When InIr₄Y (space group #216) is calculated with GAM, the volume per atom is 17.8 Å3/atom.

In the lab, unstrained TaIr (Pmma) shows a volume of 15.47 Å³/atom (diffraction). We ran mBEEF on TaIr (space group P4/mmm) (+0.5% uniaxial strain along [100]) and found that its volume per atom is 15.3 Å3/atom.

When Y2CuTe (space group R3m) is calculated with DFT-HSE06, the volume per atom is 26.8 Å3/atom.

We ran DFT-PBEsol on TiZrN₂O (space group #12) and found that its volume per atom is 12.0 Å3/atom.

We ran r2SCAN0 on Zn₃BeSTe₃ (space group #160) and found that its volume per atom is 24.5 Å3/atom.

We ran DFT-r2SCAN on Ga₂PdRu (space group #123) and found that its volume per atom is 13.9 Å3/atom.

When ordered CaSe₀.₅S₀.₅ (space group #166) is calculated with DFT-r2SCAN, the volume per atom is 24.6 Å3/atom.

When NbTaMg₄N₆ (space group #8) is calculated with OFR2, the volume per atom is 13.0 Å3/atom.

We ran TM on lithium selenoindate (space group #166) and found that its volume per atom is 21.0 Å3/atom.

When HfBaSiO₅ (space group #15) is calculated with DFT-r2SCAN, the volume per atom is 14.2 Å3/atom.

We ran MACE-MPA-0 (machine-learned potential) on ZrHf₃CN₃ (space group #123) and found that its volume per atom is 12.0 Å3/atom.

When Zn₃CdS₃Te (space group #8) (under uniaxial strain of +1.5% in the [100] direction) is calculated with DFT-r2SCAN, the volume per atom is 23.2 Å3/atom.

As measured, BaAlBO3F2 (P63/m) has a volume of 12.12 Å³/atom (diffraction). We ran PET-MAD-S 1.6+D3(BJ) (machine-learned potential) on BaAlBO3F2 (space group P63/m) and found that its volume per atom is 11.9 Å3/atom.

When GeO2 (P42/mnm) is measured, the volume is 9.21 Å³/atom (diffraction). We ran MACE-MPA-0 (machine-learned potential) on argutite (germanium(IV) oxide) and found that its volume per atom is 9.7 Å3/atom.

When Ca2FeCo3Si2P2 (space group C2) (+1.2% biaxial strain in the (001) plane) is calculated with optB88-vdW, the volume per atom is 14.9 Å3/atom.

We ran DFT-r2SCAN on ordered Sr₀.₅Ca₀.₅ (space group #166) and found that its volume per atom is 49.7 Å3/atom.

We ran PET-MAD-S 1.6 (machine-learned potential) on Al₂BaPo₄ (space group #97) and found that its volume per atom is 38.7 Å3/atom.

We ran DFT-r2SCAN on HgCu₂GeS₂Te₂ (space group #5) (biaxially strained by +1% in the (010) plane) and found that its volume per atom is 24.2 Å3/atom.

When Pd₂VLi (space group #123) is calculated with DFT-HSE06, the volume per atom is 13.6 Å3/atom.

We ran r2SCAN+D3(BJ) on In2Ga2S3Se (space group P3m1) (at 4.5 GPa) and found that its volume per atom is 22.3 Å3/atom.

When Ga₂InAuLa (space group #5) is calculated with DFT-r2SCAN, the volume per atom is 22.1 Å3/atom.

When ordered Ga₀.₄Al₀.₆As (space group #8) (under 2 GPa) is calculated with PET-OMat-S (machine-learned potential), the volume per atom is 23.0 Å3/atom.

When BaGa2Se2Te2 (space group Cccm) is calculated with vdW-DF3-opt1, the volume per atom is 31.4 Å3/atom.

We ran rVV10 on Zr₃S₅Te (space group #157) and found that its volume per atom is 25.1 Å3/atom.

When Al₃Te₂Se (space group #12) is calculated with DFT-r2SCAN, the volume per atom is 23.4 Å3/atom.

When AlInCaCl₆ (space group #149) is calculated with DFT-r2SCAN, the volume per atom is 29.3 Å3/atom.

When Be₄HgS₂Te₃ (space group #160) is calculated with DFT-r2SCAN, the volume per atom is 21.4 Å3/atom.

Experiment gives unstrained Al (Fm-3m) a volume of 16.60 Å³/atom (diffraction). When hcp Al (space group P63/mmc) (-0.8% uniaxial strain along [0001]) is calculated with DFT-PBEsol, the volume per atom is 16.2 Å3/atom.

When Ba6MgZnO8 (space group R32) is calculated with r2SCAN+rVV10, the volume per atom is 18.5 Å3/atom.

When LaCuSb (space group P63/mmc) is calculated with DFT-PBEsol, the volume per atom is 23.8 Å3/atom.

Experiment gives Ga2Au (Fm-3m) a volume of 18.57 Å³/atom (diffraction). When Ga₂Au (space group #72) is calculated with MACE-MPA-0 (machine-learned potential), the volume per atom is 18.8 Å3/atom.

When Pt₃PdNb₂Ti₆ (space group #107) is calculated with DFT-r2SCAN, the volume per atom is 16.1 Å3/atom.